| compound | functional | mean atomic volume [Å³/atom] | experiment |
|---|---|---|---|
| fcc Ru | DFT (PBE) | 14.0 | Ru (P63/mmc): volume 13.57 Å³/atom (diffraction) |